Simulation summary

tetragonal CrVH$_3$ in P4/nmm / r2SCAN / highest magnetic moment on any atom 2.66 μB / μ$_{0M}$ 0.00 T / magnitude of the spin polarisation P at the Fermi energy 0.0 % / magnetic energy difference ΔE = E$_{other}$ − E$_{FM}$ (lowest-energy other order) -301 meV per magnetic atom
PrRu2B2 in Fddd / PBEsol, quasi-harmonic to first order / α$_L$ (directional mean, 300 K, PBEsol) 5.0 10⁻⁶/K / linear thermal expansivity α averaged from 300 K to 1000 K using the PBEsol functional 6.0 10⁻⁶/K / average Grüneisen parameter at 300 K (PBEsol) 1.19
orthorhombic LiBr·H$_2$O in Pmma / r²SCAN+rVV10 / average volume per atom 12.5 Å³/atom; vs experiment: LiH2BrO (Cmcm): volume 12.80 Å³/atom (diffraction)
tetragonal CsCl$_2$F in P4/mmm / r²SCAN+rVV10 / bulk modulus K 22 GPa
O2-type LiCoO₂ / r²SCAN+U / formation enthalpy -1.68 eV atom⁻¹; vs experiment: LiCoO2 (R-3m): formation enthalpy -678.1 kJ/mol (powder, 298 K, high-temperature oxide melt drop solution calorimetry)
monoclinic ZrLi$_2$Cs$_2$Te$_4$ in C2/m / PBEsol / net spin moment 0.00 μB per atom
monoclinic SO$_3$ in P2$_1$/c / r2SCAN / electronic dielectric constant 2.47
orthorhombic SrGeOSe$_2$ in P2$_1$2$_1$2$_1$ / HSE06 / calculated minimum direct band gap 3.44 eV; vs experiment: band gap 3.16 eV (orthorhombic)
hexagonal Mg$_2$LiN in P6$_3$/mmc / PBE / net spin moment 0.00 μB per atom
hexagonal ordered InTe$_{0.5}$Se$_{0.5}$ in P$\bar{6}$m2 / r²SCAN with spin-orbit coupling / E$_{inv}$ (r2SCAN, negative for inverted bands) 0.33 eV
orthorhombic Hg$_2$Rb in Imma / r2SCAN / electronic density of states at the Fermi level N(E$_F$) 0.539 per eV per atom
tetragonal Al$_2$Rh$_3$Mg$_2$ in I4/mmm / r2SCAN / net spin moment 0.00 μB per atom
tetragonal Ru$_2$YSi$_2$ in I4/mmm / r2SCAN / net spin moment 0.00 μB per atom
trigonal Ta$_2$BSe$_2$ in P$\bar{3}$m1 / PBEsol / bulk resistivity at room temperature 55.8 μΩ-cm
tetragonal Cs$_2$H$_2$S in P4mm / the Bethe-Salpeter equation (on r²SCAN's bands) / Bethe-Salpeter binding energy E$_b$ of the first singlet exciton 0.700 eV / energy of the first bright exciton relative to the lowest singlet exciton 15 meV / energy difference ΔE between the first non-dark singlet state and the lowest singlet state 0.000 meV / total oscillator strength of the first bright excitonic transition 3.60 per nm³ / lowest bright exciton oscillator strength for optimally polarised light 10.8 per nm³ / energy of the lowest singlet exciton relative to the lowest triplet 515.6 meV
tetragonal SnPb$_2$Sr in P4/mmm, wavelength: 532, thickness: 10 / PBEsol, for the best-conducting or the mean polarisation / lowest plasmon energy (best-conducting or mean polarization) 12.16 eV